triclinic TaFe2Ru9Ga2Al4 (111) in P-1, no. 2 | r2SCAN meta-GGA | E_vac − EF 4.50 eV
ZnBeTe2 in I-42d | r2SCAN meta-GGA | cell volume per atom 25.5 A^3/atom
PbWO4 in I41/amd | r2SCAN meta-GGA | mass per unit volume 7.26 g/cc | E_compound − E_competing phases 53 meV/atom | cohesive energy (E_coh) 5.72 eV per atom; vs expt.: PbWO4 (tetragonal, I41/a): density 8.23 g/cm³
ZnGeTeO6 in P42nm | DD-r²SCANH with spin-orbit coupling | calculated Eg 3.70 eV
hexagonal BaAu2 in P6/mmm, no. 191 | optB86b-vdW | net magnetization 0.00 μB/atom
orthorhombic In7As3Te6 in F222, no. 22 | HSE06 hybrid DFT | calculated Eg 0.89 eV
hexagonal LiMgTa2S4Cl in P-6c2, no. 188 | r2SCAN meta-GGA | mass per unit volume 5.89 g/cc | E_compound − E_competing phases 41 meV/atom | cohesive energy (E_coh) 5.09 eV per atom
orthorhombic InPb4Bi in Amm2, no. 38 | r2SCAN meta-GGA | net magnetization 0.00 μB/atom
Mg2SiB6 in P6/mmm | r²SCAN, for the best-conducting or the mean polarisation | lowest plasmon energy (best-conducting or mean polarization) 3.39 eV
delafossite CuCoO2 in R-3m, no. 166 | r²SCAN+U | cell volume per atom 9.8 A^3/atom; vs expt.: volume 10.05 Å³/atom (diffraction)
tetragonal scandium orthotantalate in I-4m2, no. 119 | r2SCAN meta-GGA | static dielectric constant 33.7
tetragonal ordered BaHf0.125Ti0.875O3 in I4mm, no. 107 | HSE06 hybrid DFT | ΔEf -3.25 eV per atom
Bi8Zr3Ti5O28 in P1 | HSE06 hybrid DFT | calculated Eg 4.01 eV
GeSiSe3 in C2/m | AMSET without the carriers' screening of phonons (r²SCAN's bands fitted to HSE06's, with spin-orbit coupling) | AMSET carrier mobility at an n-type doping level of 10¹⁹ cm⁻³ and T = 600 K 33 cm2/V·s
orthorhombic RbWSbO6 in Ima2, no. 46, temperature: 300 | Boltzmann equation in PET-MAD, on a structure that the potential relaxed and DFT didn't | proportion of lattice thermal conductivity due to interband phonon tunnelling at 300 K (Boltzmann transport, machine-learned interatomic potential) 19.00 % | MLIP-BTE ratio of four-phonon to total scattering for heat-conducting modes at T = 300 K 9.0 % | phonon mean free path at 50% cumulative lattice thermal conductivity at 300 K (BTE, machine-learning potential) 3.7 nm | κph(300 K) along a from Boltzmann transport with a machine-learned force field 2.57 W m⁻¹ K⁻¹ | κL along b at 300 K (BTE, MLIP) 2.05 W m⁻¹ K⁻¹ | κph ∥ c (300 K, BTE, ML potential) 1.93 W m⁻¹ K⁻¹
orthorhombic Y2W3O12 in Pbcn | r2SCAN meta-GGA | mass per unit volume 4.27 g/cc | E_compound − E_competing phases 17 meV/atom | cohesive energy (E_coh) 6.74 eV per atom; vs expt.: density 4.4 g/cm³
monoclinic Be2B2O5 in P2_1, no. 4 | evGW0 | calculated Eg 11.92 eV
zinc-blende germanium carbide, carriers: both | a thermal average over PBEsol's bands (fitted to HSE06's, with spin-orbit coupling) | electron conductivity mass m*c from the HSE06 band structure 0.319 m_0 | hole transport effective mass m*σ from HSE06 bands 0.590 m_0
rock-salt zirconium mononitride | r2SCAN meta-GGA | ΔEf -1.94 eV per atom; vs expt.: formation enthalpy -365.5 kJ/mol (B1)
orthorhombic Y3NiRh2 in Cmcm, no. 63 | r2SCAN meta-GGA | cell volume per atom 20.8 A^3/atom
triclinic MgSn2O5 in P-1, no. 2 | HSE06 hybrid DFT | ΔEf -1.94 eV per atom
cubic Cs2RbBiTe3 in P2_13, no. 198 | r²SCAN+rVV10 | shear modulus 5 GPa | Young's modulus (Y) 12 GPa
cubic V3Cr3GaGe in Ia-3, no. 206 | r²SCAN, at 300 K with vibrations | V(300 K) from r2SCAN with phonon contributions 13.56 A^3/atom
orthorhombic Bi3AlO6 in Cmc2_1, no. 36 | r²SCANh | ΔEf -1.68 eV per atom